| formula | space group | case | experimental value | functional | remark | result |
|---|---|---|---|---|---|---|
| CeSF | P4/nmm | - | a = 4.01 Å (PbFCl type, X-ray powder diffraction), density = 5.678 g/cm³ (tetragonal PbFCl type, X-ray density) | DFT (PBEsol) | - | unit cell dimension a 3.881 angstrom; c 6.896 angstrom; crystal density 6.112 g/cm³; average nearest-neighbor distance 2.634 angstrom; shortest S–neighbor distance in the first coordination shell 2.845 angstrom; distance from S to its farthest first-shell neighbor 3.417 angstrom |
| ZnHg₂Sb₂ | P3m1 | - | - | r2SCAN meta-GGA | - | unit cell dimension a 4.384 angstrom; c 7.854 angstrom; crystal density 9.022 g/cm³; average nearest-neighbor distance 2.870 angstrom; shortest Sb–neighbor distance in the first coordination shell 2.769 angstrom; distance from Sb to its farthest first-shell neighbor 3.145 angstrom |
| ordered Ga₀.₃₇₅Al₀.₆₂₅P₀.₁₂₅As₀.₈₇₅ | Pm | - | - | HSE06 hybrid DFT | - | unit cell dimension a 6.915 angstrom; lattice constant b 3.997 angstrom; c 13.25 angstrom; crystal density 4.143 g/cm³; average nearest-neighbor distance 2.434 angstrom; conventional unit cell angle β 100.1 degrees |
| SnLu₃C | Pm3̄m | - | - | r2SCAN meta-GGA | - | unit cell dimension a 4.738 angstrom; crystal density 10.23 g/cm³; average nearest-neighbor distance 2.565 angstrom |
| NiFeAs | P6̄2m | - | - | DFT (PBEsol) | not the ground state | unit cell dimension a 5.955 angstrom; c 3.492 angstrom; crystal density 8.800 g/cm³; average nearest-neighbor distance 2.313 angstrom |
| Ag2HgSiSe2Te2 | Pm | -2.4% uniaxial strain along [001] | - | r2SCAN meta-GGA | - | unit cell dimension a 7.410 angstrom; lattice constant b 8.746 angstrom; c 7.362 angstrom; crystal density 6.284 g/cm³; average nearest-neighbor distance 2.493 angstrom; shortest Si–neighbor distance in the first coordination shell 2.282 angstrom |
| Ni₃As₂SnP₅ | P2₁/m | - | - | DFT (PBE) | - | unit cell dimension a 6.190 angstrom; lattice constant b 10.26 angstrom; c 6.358 angstrom; conventional unit cell angle β 109.8 degrees |
| In4Al3P6As | R3m | - | - | r2SCAN meta-GGA | - | unit cell dimension a 4.062 angstrom; c 69.81 angstrom; crystal density 3.999 g/cm³; average nearest-neighbor distance 2.451 angstrom |
| UCs₂O₄ | I4/mmm | - | a = 4.38, c = 14.79 Å (K2MgF4 type), density = 6.57 g/cm³ (ceramic, 298 K, theoretical density from X-ray lattice parameters, hot-pressed sample, powder XRD) | r2SCAN meta-GGA | - | unit cell dimension a 4.403 angstrom; c 14.97 angstrom; crystal density 6.496 g/cm³; average nearest-neighbor distance 2.350 angstrom |
| ZrCdO₃ | Pnma | - | - | HSE06 hybrid DFT | - | unit cell dimension a 5.686 angstrom; lattice constant b 8.035 angstrom; c 5.530 angstrom; crystal density 6.615 g/cm³; average nearest-neighbor distance 2.132 angstrom; shortest O–neighbor distance in the first coordination shell 2.091 angstrom |
| SrAg2Se2 | C2/c | - | - | DFT (PBEsol) | - | unit cell dimension a 5.041 angstrom; lattice constant b 15.63 angstrom; c 6.119 angstrom; crystal density 6.359 g/cm³; average nearest-neighbor distance 2.681 angstrom; conventional unit cell angle β 91.54 degrees |
| AuS₂Cl | C222₁ | under uniaxial strain of -0.5% in the [100] direction | - | HSE06+D3 | - | unit cell dimension a 8.172 angstrom; lattice constant b 10.95 angstrom; c 4.501 angstrom; crystal density 4.892 g/cm³; average nearest-neighbor distance 2.154 angstrom; shortest Au–neighbor distance in the first coordination shell 2.333 angstrom |
| C₂₃H₁₂F₃NO₆S₄ | P1̄ | at 2 gigapascals | C23H12F3NO6S4 (P-1): a = 7.927, b = 8.443, c = 18.761 Å (single crystal, 300 K, single-crystal X-ray diffraction, on the paper's own axes) | rVV10 | - | unit cell dimension a 7.818 angstrom; lattice constant b 7.289 angstrom; c 18.14 angstrom; crystal density 1.975 g/cm³; average nearest-neighbor distance 1.263 angstrom; shortest O–neighbor distance in the first coordination shell 1.217 angstrom |
| ZrCoZn5 | P4/mmm | - | - | r2SCAN meta-GGA | - | unit cell dimension a 4.183 angstrom; c 6.235 angstrom; crystal density 7.260 g/cm³; average nearest-neighbor distance 2.543 angstrom |
| Pd₄RuFe₃Sc₈ | I4/mmm | under uniaxial strain of -0.5% in the [001] direction | - | r2SCAN meta-GGA | - | unit cell dimension a 6.437 angstrom; c 12.73 angstrom; crystal density 6.633 g/cm³; average nearest-neighbor distance 2.739 angstrom; shortest Pd–neighbor distance in the first coordination shell 2.825 angstrom; distance from Pd to its farthest first-shell neighbor 3.219 angstrom |
| Al₄Ga₃Ba₂Ge | P4̄m2 | - | - | r2SCAN meta-GGA | - | unit cell dimension a 4.597 angstrom; c 10.77 angstrom; crystal density 4.848 g/cm³; average nearest-neighbor distance 2.829 angstrom; shortest Ga–neighbor distance in the first coordination shell 2.642 angstrom; distance from Ga to its farthest first-shell neighbor 2.696 angstrom |
| CuMnYP₂ | I4̄m2 | - | - | DFT (PBEsol) | not the ground state | unit cell dimension a 3.804 angstrom; c 9.906 angstrom; crystal density 6.239 g/cm³; average nearest-neighbor distance 2.419 angstrom |
| TiP2O6F2 | P-3 | at 0.5 GPa | - | HSE06+D3 | - | unit cell dimension a 5.139 angstrom; c 6.148 angstrom; crystal density 2.879 g/cm³; average nearest-neighbor distance 1.547 angstrom; shortest O–neighbor distance in the first coordination shell 1.502 angstrom; distance from O to its farthest first-shell neighbor 1.502 angstrom |
| MgNi2O3 | C2/m | - | - | r2SCAN meta-GGA | - | unit cell dimension a 5.134 angstrom; lattice constant b 8.891 angstrom; c 5.108 angstrom; crystal density 5.735 g/cm³; average nearest-neighbor distance 2.086 angstrom; conventional unit cell angle β 109.6 degrees |
| Al₃RuNb₂ | P6₃/mmc | - | - | DFT (PBEsol) | - | unit cell dimension a 5.162 angstrom; c 7.929 angstrom; crystal density 6.676 g/cm³; average nearest-neighbor distance 2.605 angstrom |
| Al₄CoRu₃ | I4/mmm | - | - | r2SCAN meta-GGA | - | unit cell dimension a 4.163 angstrom; c 11.83 angstrom; crystal density 7.614 g/cm³; average nearest-neighbor distance 2.544 angstrom; shortest Al–neighbor distance in the first coordination shell 2.537 angstrom; distance from Al to its farthest first-shell neighbor 3.016 angstrom |
| chalcopyrite ZnGeP2 | I-42d | +2% uniaxial strain along [110] | unstrained ZnGeP2 (I-42d): a = 5.465 Å, density = 4.12 g/cm³ (single crystal) | HSE06 hybrid DFT | - | unit cell dimension a 5.526 angstrom; c 10.64 angstrom; crystal density 4.089 g/cm³; average nearest-neighbor distance 2.343 angstrom; shortest Zn–neighbor distance in the first coordination shell 2.382 angstrom; distance from Zn to its farthest first-shell neighbor 2.401 angstrom |
| PbCd3S4 | Pm | +1.5% biaxial strain in the (001) plane | - | HSE06 hybrid DFT | - | unit cell dimension a 7.191 angstrom; lattice constant b 4.266 angstrom; c 7.288 angstrom; crystal density 5.009 g/cm³; average nearest-neighbor distance 2.585 angstrom; shortest S–neighbor distance in the first coordination shell 2.555 angstrom |
| Y4Ir7Pb6 | Im-3m | - | - | r2SCAN meta-GGA | - | unit cell dimension a 8.873 angstrom; crystal density 14.00 g/cm³; average nearest-neighbor distance 2.858 angstrom; shortest Ir–neighbor distance in the first coordination shell 2.769 angstrom; distance from Ir to its farthest first-shell neighbor 3.137 angstrom |
| Cu2ZrTe3 | P21/m | - | - | r2SCAN+D3(BJ) | - | unit cell dimension a 7.556 angstrom; lattice constant b 3.981 angstrom; c 10.57 angstrom; crystal density 6.482 g/cm³; average nearest-neighbor distance 2.644 angstrom; conventional unit cell angle β 104.4 degrees |
| SnZnRb₂Te₄ | I4̄2m | under uniaxial strain of -1% in the [001] direction | - | HSE06 hybrid DFT | - | unit cell dimension a 8.968 angstrom; c 7.186 angstrom; crystal density 4.973 g/cm³; average nearest-neighbor distance 2.945 angstrom; shortest Sn–neighbor distance in the first coordination shell 2.761 angstrom; distance from Sn to its farthest first-shell neighbor 2.761 angstrom |
| In₂IrBa | Cmcm | at 3 gigapascals | In2IrBa (Cmcm): a = 4.433, b = 11.513, c = 8.06 Å (diffraction, on the paper's own axes) | r2SCAN meta-GGA | - | unit cell dimension a 4.449 angstrom; c 7.999 angstrom; crystal density 9.358 g/cm³; average nearest-neighbor distance 2.848 angstrom; shortest Ir–neighbor distance in the first coordination shell 2.790 angstrom; volumetric strain -5.707 % |
| ordered NbMnRuAl₀.₇₅Ga₀.₂₅ | P4̄3m | - | - | r2SCAN meta-GGA | - | unit cell dimension a 6.084 angstrom; crystal density 8.453 g/cm³; average nearest-neighbor distance 2.624 angstrom |
| Sn₂FeBa₃O₉ | P3̄m1 | under uniaxial strain of +0.8% in the [112̄0] direction | - | r2SCAN meta-GGA | - | unit cell dimension a 5.761 angstrom; c 7.058 angstrom; crystal density 6.916 g/cm³; average nearest-neighbor distance 2.176 angstrom; shortest Fe–neighbor distance in the first coordination shell 1.951 angstrom; distance from Fe to its farthest first-shell neighbor 1.990 angstrom |
| Ni₂B | I4/mcm | under uniaxial strain of +1% in the [001] direction | unstrained Ni2B (CuAl2 type, I4/mcm): density = 7.9 g/cm³; unstrained Ni2B (I4/mcm): a = 4.99 Å | r2SCAN meta-GGA | - | unit cell dimension a 4.916 angstrom; c 4.256 angstrom; crystal density 8.280 g/cm³; average nearest-neighbor distance 2.113 angstrom; shortest Ni–neighbor distance in the first coordination shell 2.113 angstrom; distance from Ni to its farthest first-shell neighbor 2.704 angstrom |
| RhIr₂Se₈ | P1̄ | - | - | r2SCAN meta-GGA | doubtful: a label or description may not fit the structure that was computed | unit cell dimension a 6.014 angstrom; lattice constant b 6.016 angstrom |
| ordered In₀.₅Ga₀.₂₅Al₀.₂₅N | Amm2 | - | - | r2SCAN meta-GGA | - | unit cell dimension a 3.317 angstrom; lattice constant b 6.639 angstrom; c 9.522 angstrom; crystal density 6.056 g/cm³; average nearest-neighbor distance 1.985 angstrom |